1. ordered Sn0.6Si0.4 [Imm2], uniaxial strain ∥ [010]: -1%: r2SCAN meta-GGA first-shell Si bond distance (max.) 2.618 Å, average lateral strain 0.228 %
2. epsilon-indium(II) selenide, uniaxial strain ∥ [0001]: +2.4%: PET-OMAD-S+D3(BJ) (machine-learned potential) (remark: without LO-TO splitting) highest Γ-point phonon frequency 230 cm⁻¹; vs lab value: unstrained InSe (P-6m2): highest zone-centre phonon = 226 cm⁻¹ (Raman scattering)
3. TlZnInI2Br4 [C2]: r2SCAN+D3(BJ)-ATM V/N 35 Å³/atom
4. PdCuMg2 [P4/mmm]: WC (remark: doubtful) DOS near EF (about ±0.2 eV) 0.307 states/eV per atom, Fermi velocity averaged over the Fermi surface 9.262 10⁵ m/s
5. Y2ScCu [P4mm]: r2SCAN+SOC V/N 25 Å³/atom
6. MgCdSSe [Pmm2], -0.8% (010) biaxial strain: DD-RSH-CAM computed minimum vertical band gap 3.098 eV
7. Ta3TiW2C3 [P3m1]: PET-OMat-S (machine-learned potential) (remark: without LO-TO splitting) highest Γ-point phonon frequency 648 cm⁻¹
8. Si2Ge3C [Cm]: r2SCAN meta-GGA mass density 4.543 g/cm³, mean nearest-neighbor separation 2.103 Å, a-axis length 12.19 Å, cell length b 3.630 Å, cell length c 5.213 Å, β angle of the conventional unit cell 115.0 °
9. Zn3CdO2S2 [C2]: HSE06 hybrid DFT average distance from Cd to its 2 nearest neighbors 2.224 Å, average distance from Zn to its 2 nearest neighbors 2.001 Å
10. CuPbSeTe [Pmn21]: r2SCAN+rVV10 DOS near EF (about ±0.2 eV) 0.493 states/eV per atom
11. BaIr2BP [I4mm]: r2SCAN meta-GGA V/N 19 Å³/atom
12. K2GeH6 [P-3m1]: WC computed minimum vertical band gap 0.788 eV
13. VAu2 [Cmcm]: HSE06 hybrid DFT V/N 17 Å³/atom; vs lab value: volume = 15.93 Å³/atom (diffraction)
14. BaBi2Al2O7 [R32], +1.5% biaxial strain in the (0001) plane: AM05 V/N 18 Å³/atom
15. Hf2SiN [Immm]: GGA-PBEsol formation energy -0.6 eV atom⁻¹
16. SrPb2SnTe4 [P4/mmm]: GGA-PBEsol frequency of the lowest Γ-point optical mode (negative values denote imaginary frequencies) 17.60 cm⁻¹
17. LaY3Te4F4 [P2/m]: PET-MAD-S 1.6 (machine-learned potential) bulk modulus K 62 GPa
18. NaLi3B2F10 [C2/m]: GGA-PBEsol (remark: without LO-TO splitting) highest Γ-point phonon frequency 1074 cm⁻¹
19. zinc-blende BeS [F-43m], at 4.5 GPa: PBEsol+D3(BJ) computed minimum vertical band gap 5.906 eV
20. Ba2AuO2I [R-3m]: DSH computed minimum vertical band gap 4.847 eV
21. TaIr7 [Fm-3m]: BEEF-vdW computed bandgap energy 0.0 eV
22. Hg3Zn2STe4 [Cm]: optB88-vdW V/N 32 Å³/atom
23. Ga3BP3Sb [Amm2]: HSE06 hybrid DFT formation energy -0.1 eV atom⁻¹
24. CuAlS2 [P63/mmc]: HSE06 hybrid DFT computed minimum vertical band gap 2.748 eV; vs lab value: CuAlS2 (I-42d): band gap = 3.6 eV (direct)